DFT (PBEsol) run on GaSrB₂S₅O (space group P1) finished: volume = 19 Å³/atom
vdW-DF3-opt2 run on Si3Ge2Sn (space group I-4m2), -3.6% uniaxial strain along [001] finished: volume = 23 Å³/atom
r²SCAN+SOC run on YFrSe₂ (space group R3̄m), uniaxial strain ε = +0.8% along [112̄0] finished: volume = 34 Å³/atom
DFT (r2SCAN) run on CaNiPdSi2 (space group I-4m2) finished: volume = 16 Å³/atom
DFT (r2SCAN) run on hcp Ti, uniaxial strain ε = -0.8% along [11̄00] finished: volume = 17 Å³/atom; vs measured: unstrained Ti (P63/mmc): volume 17.66 Å³/atom (diffraction)
PET-OMAD-S (machine-learned potential) run on TiV₄C₄ (space group I4/m) finished: volume = 10 Å³/atom
r²SCAN+rVV10+SOC run on ordered Ba₀.₂₅Ca₀.₇₅Ge₂ (space group R32) finished: volume = 24 Å³/atom
DFT (r2SCAN) run on Ga₅IrTa (space group P4/mmm) finished: volume = 16 Å³/atom